Simulation summary

| Formula | Symmetry | System | Method | Result | observed |
|---|---|---|---|---|---|
| KClF2 | R-3m | - | HSE06 hybrid DFT | static dielectric constant κ 13 | - |
| ThCoBi | F-43m | - | HSE06 hybrid DFT | computed direct band gap 1.63 eV | - |
| KSrIrH6 | F-43m | - | G0W0 with spin-orbit coupling | computed electronic band gap 5.0 eV | - |
| shandite-type Ni3In2Se2 | - | - | r2SCAN+rVV10 | plasmonic quality factor −ε_1/ε_2 at 633 nm 0.00; luminous transmittance in daylight (10 nm film) 33 %; ΔR between polarizations at 633 nm 11 points | - |
| PtAlSi | F-43m | - | r2SCAN meta-GGA | energy above the lowest-energy combination of other phases -30 meV atom⁻¹; density of states at the Fermi level 0.30 per eV per atom | - |
| BaCdTlH | P4/nmm | - | PBEsol, harmonic | lowest Γ-point optical phonon frequency (PBEsol, negative if imaginary) 27 cm^-1; highest Γ-point phonon frequency without LO-TO splitting (PBEsol) 710 cm^-1; PBEsol frequency of the softest cell-doubling mode (negative values denote imaginary modes) -14 cm^-1; PBEsol frequency of the most unstable phonon mode (negative, or 0 if no mode is unstable) -14 cm^-1; ω_max (PBEsol phonons) 751 cm^-1 | - |
| LiYCu2P2 | P-3m1 | - | GGA-PBEsol | product λ⟨ω²⟩ of EPC constant and mean square phonon frequency 87 meV²; ω_log 19.5 meV | - |
| Rb3Ga4AsBr12 | I23 | - | r2SCAN+rVV10 | V/N 32 Å3/atom | - |
| Rb2CaSiO4 | Pmn21 | - | GGA-PBEsol | computed direct band gap 3.55 eV | - |
| SrMgH4 | Cmc21 | - | GW (G₀W₀@r2SCAN) | computed electronic band gap 5.0 eV | - |
| alpha-Cr2O3 | - | - | r2SCAN+U | V/N 10 Å3/atom | volume 9.62 Å³/atom (diffraction) |
| Bi2O3 | P-3m1 | - | r2SCAN+rVV10 | ρ 10.22 g/cm3; energy above the lowest-energy combination of other phases 89 meV atom⁻¹; atomization energy per atom 3.98 eV/atom | Bi2O3 (P21/c): cohesive energy 1735.6 kJ/mol (298.15 K, enthalpy of atomisation at 298 K); Bi2O3 (α, P21/c): density 9.4 g/cm³ (X-ray density) |
| MnRhAs | P4/nmm | - | r2SCAN meta-GGA | E_f -0.5 eV/atom | - |
| ScMgCu4 | F-43m | - | r2SCAN meta-GGA | magnetization M 0.0 μ_B/atom | - |
| Sr4NiPt | R-3m | wavelength: 633, thickness: 10 | GGA-PBEsol | average C_abs/V of a small sphere in water (λ = 400–700 nm) 32.8 μm² per μm³; average C_abs/V of a small sphere in water (λ = 700–1350 nm) 8.1 μm² per μm³; ⟨ε_2^inter⟩ (λ = 800–2500 nm) 23.7 | - |
| Sc3Mg | P63/mmc | - | GGA-PBEsol | E_f 0.0 eV/atom | - |
| PbIn2Se4 | Cccm | - | an optimally tuned hybrid with spin-orbit coupling | computed electronic band gap 2.3 eV | - |
| CaMgCd | Imma | wavelength: 300, thickness: 10 | GGA-PBEsol | smallest eigenvalue of the plasma frequency tensor 5.17 eV; reflectivity R(λ = 300 nm) 49 %; plasmonic quality factor −ε_1/ε_2 at 300 nm 0.64; lightness L* 90; colour coordinate a* -2; b* 20 | - |
| YBr4O(ClO2) | Pc | - | r2SCAN+rVV10 | E_f -0.9 eV/atom | - |
| L21 Ni2TaAl | - | - | r2SCAN meta-GGA | intrinsic resistivity at 300 K 63 uOhm cm | - |
| cubic K2LiAlF6 | - | - | r2SCAN meta-GGA | high-frequency dielectric constant 2.04 | - |
| paraelectric SbSI | Pnma | - | rev-vdW-DF2 | E_f -0.4 eV/atom | SbSI (phase not stated): formation enthalpy -25.4 kcal/mol (vapour pressure measurement) |
| Na2Li2HfTe4 | C2/m | - | r2SCAN meta-GGA | magnetization M 0.0 μ_B/atom | - |
| Ba2AlSbO6 | Fm-3m | - | r2SCAN meta-GGA | ρ 6.81 g/cm3; energy above the lowest-energy combination of other phases 14 meV atom⁻¹; atomization energy per atom 5.43 eV/atom | - |
| Li2(NH2)Br | Pmmn | - | HSE06+D3 | computed direct band gap 5.08 eV; ρ 2.55 g/cm3; energy above the lowest-energy combination of other phases 32 meV atom⁻¹ | - |
| Li2Si3O7 | Aem2 | - | r2SCAN+rVV10 | computed electronic band gap 6.0 eV | - |
| SrAsH | Cmcm | - | PBEsol with the coupling to phonons | γ 3.30 mJ/(mol K²) | - |
| KP2N3F2 | P-6 | - | r2SCAN meta-GGA | magnetization M 0.0 μ_B/atom | - |
| CaBe2Si2 | I4/mmm | - | GGA-PBEsol | V/N 15 Å3/atom | - |
| AgBiPo2 | R-3m | - | r2SCAN+rVV10 | V/N 31 Å3/atom | - |
| 6H-PbI2 | - | - | r2SCAN meta-GGA | high-frequency dielectric constant 5.62 | PbI2 (P-3m1): electronic permittivity 6.1 (in the basal plane, infrared reflectivity) |
| wolframite-type MgWO4 | P2/c | - | r2SCAN meta-GGA | magnetization M 0.0 μ_B/atom | - |